Computed values

With HSE12, we obtain for CaCdGa3 [I-4m2] (remark: without LO-TO splitting) an ω_max(Γ) of 251 cm^-1.

Calculations on Hg3PbS4 [P-43m] with r²SCAN yield a ΔHf of -0.3 eV atom⁻¹.

With HSE06, we obtain for BaMgPH [P63mc] (-1% (0001) biaxial strain) a cell volume per atom of 23 Å³ per atom.

Calculations on TiWRu2 [Cmcm] with r²SCAN yield a mass per unit volume of 12.33 g/cm3, a mean distance to the closest neighbouring atom of 2.599 angstrom, a lattice parameter a of 6.580 angstrom, a b of 8.445 angstrom, a c of 4.207 angstrom and a ⟨d⟩ from the W site to its 8 NNs of 2.720 angstrom.

Calculations on wolframite-type ScNbO4 [P2/c] with TASK yield a theoretical band gap of 4.4 eV. When it is measured, the optical gap is 4.8 eV (from a fit with excitons, not a Tauc plot, at room temperature, by diffuse reflectance, on a powder).

With LDA, we obtain for LaRuC2 [Amm2] a DOS within ~0.2 eV of EF of 0.451 states/eV per atom and an average vF of 3.618 10⁵ m/s.

Calculations on Al5P2As3 [I-4m2] with r²SCAN yield a lattice parameter a of 3.960 angstrom, a c of 27.95 angstrom, a mass per unit volume of 3.194 g/cm3, a mean distance to the closest neighbouring atom of 2.418 angstrom, a shortest Al–neighbor distance in the first coordination shell of 2.391 angstrom and a d_max from Al to its first coordination shell of 2.447 angstrom.

Calculations on Cs2KRbAu2P2 [Pm] with SevenNet-l3i5 (machine-learned potential) yield a cell volume per atom of 34 Å³ per atom.

Calculations on SrMgNI [P-3m1] with r²SCAN (remark: doubtful) yield a hole eff. mass (directional harmonic avg.) of 3.556 m0.

Calculations on KNaLiVTe4 [I-4] with r²SCAN (remark: doubtful) yield an εs of 13.

With MACE-MPA-0 (machine-learned potential), we obtain for BiSbTe3 [P21/m] a ΔHf of -0.2 eV atom⁻¹.

With r²SCAN, we obtain for TiNb [Fd-3m] a DOS within ~0.2 eV of EF of 1.894 states/eV per atom, an average vF of 3.338 10⁵ m/s, an unscreened plasma energy averaged over polarisation directions of 6.321 eV and a mean ρ0 × λ over crystal directions of 5.113 10⁻¹⁶ Ω m².

With N12, we obtain for CaMg2Pt2 [I4/mmm] a DOS within ~0.4 eV of EF of 0.340 states/eV per atom.

Calculations on MgZn3SeTe2S [Pm] with PBEsol yield a θD^el of 240.4 K.

With WC, we obtain for Ti2FeCoAl8 [I4/mmm] a DOS within ~0.4 eV of EF of 0.458 states/eV per atom, a spin polarization around the Fermi energy of 10.37 % and a highest spin magnetic moment among all atomic sites of 0.803 μB.

With HSE06, we obtain for W2RhCuAl8 [P312] a theoretical band gap of 0.0 eV.

With r2SCAN+rVV10, we obtain for CuAlSe2 [P42/m] (+2.25% biaxial strain in the (001) plane) a cell volume per atom of 26 Å³ per atom. As measured, unstrained CuAlSe2 (I-42d) has a volume of 21.54 Å³/atom (diffraction).

With r²SCAN, we obtain for BeCd2STe2 [Cm] (remark: without LO-TO splitting) an ω_max(Γ) of 542 cm^-1.

Calculations on B20 CoSi [P213] (under uniaxial strain of -1.5% in the [111] direction) with PBEsol (remark: without LO-TO splitting) yield an ω_max(Γ) of 449 cm^-1. Experiment gives unstrained CoSi (P213) a highest zone-centre phonon of 420 cm⁻¹ (single crystal, infrared reflectivity).

Calculations on Sr4SnSi2GeO12 [P1] with r²SCAN yield a cell volume per atom of 15 Å³ per atom.

Calculations on Al4N3P [P-43m] (12 GPa) with PBEsol yield a wavenumber of the lowest-lying optical phonon at the Brillouin zone centre (negative if imaginary) of 232.8 cm^-1, a mean κ_lat (T = 300 K) of 79.60 W m⁻¹ K⁻¹ and a direction-averaged lattice contribution to the thermal conductivity at 300 K with every element isotopically pure of 79.63 W m⁻¹ K⁻¹.

With rVV10, we obtain for HfSn2S4Se2 [P-3m1] a bulk elastic modulus of 36 GPa.

With optB88-vdW, we obtain for Sn2S3Te [Pm] a DOS within ~0.2 eV of EF of 0.160 states/eV per atom.

Calculations on Sr2AuBiO6 [C2/m] with PBEsol yield a ΔHf of -1.6 eV atom⁻¹.